Formula & Space group & System & Method & Isotropic aggregate V_P [km s⁻¹] & S-wave velocity of the polycrystalline material [km s⁻¹] & Debye temperature from elastic constants [K] & experimental value \\
\hline
B3PN2 & Imm2 & - & GGA-PBEsol & 13.55 & 8.717 & 1446 & - \\
trigonal Al5 B1 N6 & P31m & - & PET-OMAD-S (machine-learned potential) & 10.94 & 6.392 & 992.8 & - \\
cubic Mo3 Nb1 & Fm-3m & - & GGA-PBEsol & 6.378 & 3.350 & 444.5 & - \\
B1 ScN & - & under 3 GPa & PET-OMAD-S (machine-learned potential) & 9.827 & 6.182 & 912.0 & ScN (Fm-3m) at ambient pressure: Debye temperature 721 K \\
RuIr3 & Pm-3m & - & GGA-PBEsol & 5.952 & 3.530 & 484.2 & - \\
tetragonal Be1 S2 Zn1 & P-4m2 & -1.2% [001] uniaxial strain & GGA-PBEsol & 6.595 & 3.654 & 476.1 & - \\
Heusler YAg2In & - & - & PET-OMAD-S (machine-learned potential) & 3.688 & 1.734 & 212.9 & - \\
rocksalt LiBr & Fm-3m & under 5 GPa & PET-OMAD-S (machine-learned potential) & 4.626 & 2.552 & 326.6 & LiBr (NaCl structure, Fm-3m) at ambient pressure: transverse speed of sound 2.072 km/s (polycrystal, derived from elastic constants and density, VRH average), Debye temperature 246.8 K (from elastic constants); LiBr (rock salt, Fm-3m) at ambient pressure: longitudinal speed of sound 3.613 km/s (300 K, Hill average of single-crystal elastic constants, ultrasonic pulse) \\
B20 CoSi & P2_13 & - & GGA-PBEsol & 7.767 & 4.328 & 654.2 & Debye temperature 625 K (B20, from elastic constants) \\
tetragonal ordered Ga0.5Al0.5P & P-4m2 & biaxially strained by +2.4% in the (110) plane & GGA-PBEsol & 6.687 & 3.896 & 468.3 & - \\
rock-salt BaTe & Fm-3m & - & PET-OMAD-S (machine-learned potential) & 3.114 & 1.728 & 165.0 & - \\
rhombohedral B6 Ti2 V1 & R-3m & - & DFT-LDA & 11.49 & 7.411 & 1213 & - \\
cubic diamond (C) & - & - & GFN1-xTB (tight binding) & 18.36 & 11.91 & 2195 & longitudinal speed of sound 18 km/s (diamond, 293 K), transverse speed of sound 12.304 km/s (cubic, 0 K), Debye temperature 1860 K (diamond, approximate value) \\
gamma-MgAgSb & - & - & PET-OMAD-S (machine-learned potential) & 3.632 & 1.564 & 186.2 & MgAgSb (I-4c2): transverse speed of sound 1.715 km/s; MgAgSb (phase not stated): longitudinal speed of sound 3708 m/s (polycrystal) \\
rocksalt KI & - & - & DFT-LDA & 2.733 & 1.456 & 142.2 & longitudinal speed of sound 2.498 km/s (rock salt, single crystal, 300 K, Hill average of single-crystal constants, ultrasonic pulse), transverse speed of sound 1.375 km/s (rock salt, single crystal, 300 K, Hill average of single-crystal constants, ultrasonic pulse), Debye temperature 132 K (cubic) \\
Li2RhGa & F-43m & - & PET-OMAD-S (machine-learned potential) & 4.811 & 2.486 & 353.2 & - \\
Cu3Au-type NbIr3 & - & - & PET-MAD-S 1.6 (machine-learned potential) & 5.344 & 3.259 & 436.1 & - \\
NaNO2 & Imm2 & +1.5% shear strain between [010] and [100] & GGA-PBEsol & 4.409 & 2.310 & 325.3 & unstrained NaNO2 (Imm2): Debye temperature 302 K (single crystal, calorimetric, specific heat below about 4 K) \\
cubic Te1 Zn1 & F-43m & biaxially strained by +1% in the (001) plane & GGA-PBEsol & 3.793 & 2.053 & 224.3 & unstrained Te1 Zn1 (F-43m): longitudinal speed of sound 3.8 km/s (298 K); unstrained Te1 Zn1 (sphalerite, F-43m): Debye temperature 226 K (0 K) \\
CsCl-type RuSi & Pm-3m & - & PET-OMAD-S (machine-learned potential) & 6.784 & 3.610 & 520.2 & - \\
sphalerite (ZnS) & - & biaxially strained by -0.8% in the (001) plane & GGA-PBEsol & 5.490 & 2.846 & 355.3 & unstrained ZnS (F-43m): longitudinal speed of sound 5.4 km/s (from the elastic moduli and density), transverse speed of sound 2.776 km/s (295 K, Voigt-Reuss-Hill average of measured elastic constants); unstrained ZnS (zincblende, F-43m): Debye temperature 300 K (300 K) \\
cubic LaH2 & - & - & PET-OMat-S (machine-learned potential) & 4.466 & 2.460 & 330.6 & Debye temperature 348 K (calorimetric, low-temperature heat capacity) \\
cubic Al1 Sb1 & F-43m & - & GGA-PBE & 4.639 & 2.669 & 283.6 & longitudinal speed of sound 4.85 km/s (298 K), transverse speed of sound 2.84 km/s, Debye temperature 292 K \\
orthorhombic ordered W0.5Mo0.5Si2 & Cmmm & - & GGA-PBEsol & 7.730 & 4.898 & 676.8 & - \\